Crystal  Space group  Functional  net magnetic moment μ [μB per atom]  measured
FeNi  R-3m  PBE  1.55  FeNi (alloy, Fm-3m): saturation moment per atom = 1.64 μB (magnetic induction)